MS2 run on WMoTe4, sheet finished: ionization energy = 4.94 eV
WC run on SnSi3O8 (space group C2/m), at 6 GPa finished: hole mass (harmonic mean over directions) = 1.317 m_e
MACE-MPA-0 (machine-learned potential) run on NbTaLi2O6 (space group R3) finished: volume = 11.0 Å³/atom
GGA-PBE run on MnFePd (space group I4mm) finished: density = 9.189 g/cm³, mean distance to the nearest neighbour = 2.575 Å, lattice constant a = 2.647 Å, lattice constant c = 11.20 Å, mean distance from the Pd site to its 12 nearest neighbours = 2.681 Å
r2SCAN meta-GGA run on TlScSe2 (space group R-3m) finished: volume = 26.2 Å³/atom
PET-OMat-S (machine-learned potential) run on Al3CoRu2 (space group Pmmm) finished: shear modulus (Hill average) = 103.9 GPa, Young's modulus (Hill average) = 262.9 GPa
PET-OMAD-S (machine-learned potential) run on SnGe2 (space group P-3m1) finished: volume = 26.6 Å³/atom
PBE+D3(BJ) run on Janus SnSSe (space group P3m1), +0.5% biaxial strain in the (0001) plane finished: mean electron effective mass = 0.32 m_e
LAK run on NbScO4 (space group Cmmm), [100] axis strained uniaxially by +0.75% finished: theoretical band gap = 2.55 eV; vs measured: unstrained NbScO4 (monoclinic wolframite-type, P2/c): band gap 4.8 eV (powder, UV-vis diffuse reflectance)
GFN1-xTB (tight binding) run on CSi7 (space group Cm), under biaxial strain of -1.5% in the (001) plane finished: theoretical band gap = 0.00 eV
GGA-PBE run on Mo2TaC3 (space group P-6m2), [0001] axis strained uniaxially by +1.6% finished: lattice constant a = 2.951 Å, lattice constant c = 17.36 Å, density = 10.37 g/cm³, mean distance to the nearest neighbour = 2.214 Å, shortest distance from Ta to its first shell of neighbours = 2.249 Å, longest distance from Ta to its first shell of neighbours = 2.305 Å
r2SCAN+D3(BJ) run on beta-GaSe (space group P63/mmc), +1.6% biaxial strain in the (0001) plane finished: theoretical smallest direct gap = 1.089 eV; vs measured: unstrained GaSe (P63/mmc): smallest direct gap 1.97 eV (powder, diffuse reflectance)
DFT-LDA run on NiZrHf2Si4 (space group Pm) finished: density of states within about 0.2 eV of the Fermi level = 0.526 states/eV per atom
TPSS run on VSeTe (space group P-3m1) finished: net magnetic moment = 0.30 μB/atom
PET-OMat-S+D3(BJ) (machine-learned potential) run on TaNbBi2 (space group C2) finished: bulk modulus = 127 GPa
GGA-PBE run on Zn3Cd2MgO6 (space group P3m1), under biaxial strain of -1% in the (0001) plane (remark: doubtful: the gap is so narrow that the bands may be inverted) finished: mean electron effective mass = 0.13 m_e
GGA-PBE run on Pd2CsF5 (space group Imma) finished: lattice constant a = 6.376 Å, lattice constant b = 8.097 Å, lattice constant c = 11.38 Å, density = 4.982 g/cm³, mean distance to the nearest neighbour = 2.198 Å, shortest distance from Cs to its first shell of neighbours = 3.103 Å; vs measured: a = 6.473, b = 7.853, c = 10.718 Å (diffraction, on the paper's own axes)
GGA-PBEsol run on InSc3N4 (space group R-3m), [0001] axis strained uniaxially by -4.5% finished: hole mass (harmonic mean over directions) = 0.589 m_e, energy relative to the unstrained cell = 26.28 meV/atom, uniaxial stress, positive in tension = -15.71 GPa
MACE-MPA-0 (machine-learned potential) run on VWCrO6 (space group P-42_1m) finished: lowest optical phonon at the zone centre (negative if imaginary) = 89.58 cm⁻¹
HSEsol run on AlGaO3 (space group Cm), [001] axis strained uniaxially by +0.8% finished: theoretical smallest direct gap = 5.088 eV; vs measured: AlGaO3 (alloy, R-3c): band gap 6.45 eV (film, XPS energy-loss onset)
HSE06 hybrid DFT run on PbGeSSe (space group R3m) finished: theoretical band gap = 0.47 eV
PET-OMAD-S (machine-learned potential) run on Y3LaN4 (space group Cmmm), under biaxial strain of +2% in the (001) plane finished: energy relative to the unstrained cell = 12.27 meV/atom, mean in-plane stress, positive in tension = 6.074 GPa
GGA-PBE run on TiAgCo2 (space group P-6m2) (remark: doubtful) finished: net magnetic moment = 0.27 μB/atom
r2SCAN meta-GGA run on pyrochlore Ti2La2O7, (001) plane strained biaxially by +3%, remaining dimensions unchanged finished: mean electron effective mass = 0.98 m_e
rev-vdW-DF2 run on NbKO3 (space group Pm-3m), [111] axis strained uniaxially by -1.6% finished: theoretical band gap = 1.40 eV
GFN1-xTB (tight binding) run on rhombohedral WS2, under +2.4% shear between [1-100] and [0001] finished: lowest optical phonon at the zone centre (negative if imaginary) = 309.3 cm⁻¹
GGA-PBEsol run on TiSiC2 (space group R3m), under biaxial strain of +1% in the (0001) plane finished: lattice constant a = 3.201 Å, lattice constant c = 15.90 Å, density = 3.529 g/cm³, mean distance to the nearest neighbour = 1.934 Å, shortest distance from Ti to its first shell of neighbours = 2.000 Å, longest distance from Ti to its first shell of neighbours = 2.064 Å
PBE+D4 run on AlInNSb (space group P3m1) finished: volume = 21.6 Å³/atom
GGA-PBEsol run on V2O2Te (space group I4_1md), pressurized to 5 GPa finished: lattice constant a = 5.513 Å, lattice constant c = 8.910 Å, density = 6.414 g/cm³, mean distance to the nearest neighbour = 2.012 Å, shortest distance from Te to its first shell of neighbours = 2.620 Å, longest distance from Te to its first shell of neighbours = 2.620 Å
GGA-PBE run on Pd (remark: doubtful) finished: bulk modulus = 170 GPa; vs measured: bulk modulus 189 GPa (fcc)
SCAN run on Ti3Hf4N7 (space group C2/m), [010] axis strained uniaxially by -2% finished: density of states within about 0.4 eV of the Fermi level = 0.351 states/eV per atom
r2SCAN meta-GGA run on In2GaB3Sb6 (space group P3m1) finished: volume = 25.0 Å³/atom